First-principles data

Q: What does AM05 give for Bi2SO6 in C2/c, #15?
A: The calculated E_g is 2.82 eV.

Task: estimate the DFT-r2SCAN result for WV2N in C2/m, #12.
Answer: average distance from the W site to its 2 nearest neighbors 2.148 Å

Q: What does DSH give for BeZn3Te4 in I-42m (-2% biaxial strain in the (001) plane)?
A: The calculated smallest direct gap is 3.144 eV.

Q: What does DFT (LDA) give for Cu2Ga2S3Se in R3m (remark: doubtful: it includes the strain energy of another functional's geometry)?
A: The enthalpy of formation is -0.31 eV atom⁻¹.

Q: What does DFT-HSE06 give for Mo2Al in P-3m1, #164?
A: The enthalpy of formation is -0.20 eV atom⁻¹.

Q: What does DFT-PBEsol give for YSc3Ga2N6 in P2/m, #10?
A: The calculated smallest direct gap is 0.459 eV.

Q: What does DFT-PBEsol give for Zn2SiS4 in Fd-3m, #227?
A: The bulk elastic modulus is 95 GPa.

Task: estimate the DFT-r2SCAN result for PNO in I212121.
Answer: enthalpy of formation -1.36 eV atom⁻¹
Experiment gives PNO (alloy, I-42d) a formation enthalpy of -371.7 kJ/mol (298 K, high-temperature solution calorimetry in sodium molybdate melt).